Simulation summary

When Ir4Rh4Zn4Al3Ga [P-42m] is calculated with DFT-PBEsol (remark: doubtful), the density of states within about 0.4 eV of the Fermi level is 0.313 states/eV per atom.
We ran DD-RSH-CAM on AlGaPAs [Pmm2, #25] ((100) in-plane biaxial strain of +2.25%, no out-of-plane cell relaxation) and found that its calculated smallest direct gap is 2.025 eV.
When Mo2CrRuN4 [P-3m1] is calculated with hybrid DFT (HSE06) (remark: doubtful: the cell is unstable against strain in DFT), the bulk modulus is 339 GPa.
We ran rev-vdW-DF2 on SnZrSe$_2$Te$_2$ [P$\bar{3}$m1, #164] and found that its energy of formation is -0.62 eV/atom.
When Ti4Mo [R-3m] is calculated with DFT (r2SCAN), the density of states within about 0.2 eV of the Fermi level is 0.976 states/eV per atom, the shear modulus (Hill average) is 46.17 GPa, the Young's modulus (Hill average) is 124.4 GPa, the elastic constant C11 is 198.0 GPa, the elastic constant C12 is 96.82 GPa and the elastic constant C13 is 100.1 GPa.
When C$_3$H$_{12}$GaN [R3m, #160] is calculated with rVV10, the lattice constant a is 9.068 Å, the lattice constant c is 6.569 Å, the density is 1.404 g/cm³ and the mean distance to the nearest neighbour is 1.234 Å. Measurements on it find a = 9.297, c = 6.665 Å (150 K, diffraction).
When CaBaO₂ [P4/nmm, tetragonal] is calculated with DFT-PBEsol, the energy of formation is -2.72 eV/atom.
When simple hexagonal Si [P6/mmm] (started as P6/mmm) is calculated with hybrid DFT (HSE06), the calculated band gap is 0.00 eV. Measurements on Si (phase not stated) find a band gap of 1.1 eV (indirect, bulk).
We ran DFT (r2SCAN) on rock-salt ZnS (initial structure: rock salt) and found that its density is 4.985 g/cm³, its mean distance to the nearest neighbour is 2.532 Å, its lattice constant a is 5.064 Å and its shortest distance from Zn to another atom is 2.532 Å. In the lab, ZnS (phase not stated) shows a density of 4 g/cm³.
We ran hybrid DFT (HSE06) on HfTiW2Si2 [Amm2] and found that its volume is 15.7 Å³/atom.
When MgCuRbS$_2$ [Cmme, #67] is calculated with PET-OMAD-S (machine-learned potential), the volume is 23.6 Å³/atom.
We ran DFT (r2SCAN) on SnIn$_5$Ru$_6$ [Cmmm, #65] ((001) biaxial strain, ε = +1%) and found that its longest distance from Sn to its first shell of neighbours is 2.760 Å and its strain normal to the (001) plane is -0.997 %.
We ran DFT (r2SCAN) on Ga$_3$AlSe$_4$Te$_2$ [Cm, #8] and found that its mean electron mass is 0.20 m_e.
When Cu4AgAl5 [P4/mmm] (-2.4% uniaxial strain along [110]) is calculated with r²SCAN+SOC, the density of states within about 0.2 eV of the Fermi level is 0.304 states/eV per atom.
When Ge$_7$Si [Cm, #8] (+0.75% uniaxial strain parallel to [100]) is calculated with DFT (LDA), the volume is 22.3 Å³/atom.
We ran optB86b-vdW on Au3Ga [Immm] and found that its volume is 17.3 Å³/atom.
When half-Heusler TiCoSb [F-43m] is calculated with GW (G₀W₀@PBE), the calculated smallest direct gap is 2.084 eV.
When RuLi$_5$O$_4$ [C2/m, #12] is calculated with TPSS, the net moment is 0.30 μB/atom.
When Co$_4$TaSc$_3$ [P4/mmm, #123] ((001) biaxial strain, ε = -1%) is calculated with DFT (LDA), the density of states within about 0.2 eV of the Fermi level is 0.823 states/eV per atom.
We ran LAK on Ti$_2$ZrBa$_3$O$_9$ [Cmmm, #65] (under 6 GPa pressure) (remark: doubtful) and found that its hole mass (harmonic mean over directions) is 1.459 m_e.
When GaIn$_3$As$_3$P [P4/mmm, #123] ((001) biaxial strain, ε = -1.2%) is calculated with DFT (r2SCAN), the strain normal to the (001) plane is 0.677 %.
We ran DFT (r2SCAN) on Tc$_2$Ba$_6$N$_6$O [R$\bar{3}$, #148] and found that its density of states within about 0.4 eV of the Fermi level is 0.593 states/eV per atom, its shear modulus (Hill average) is 26.51 GPa, its Young's modulus (Hill average) is 68.10 GPa, its elastic constant C11 is 108.0 GPa, its elastic constant C12 is 38.51 GPa and its elastic constant C13 is 29.99 GPa.
We ran DFT (r2SCAN) on TaCo$_2$ScO$_6$ [R3, #146] (remark: doubtful: the cells may be in different spin or electronic states, so their differences needn't come from the stated change; without LO-TO splitting) and found that its top optical phonon is 744 cm-1.
When GeSi$_9$C$_2$ [P3m1, #156] is calculated with DFT (LDA) (remark: doubtful: it includes the strain energy of another functional's geometry), the energy of formation is 0.61 eV/atom.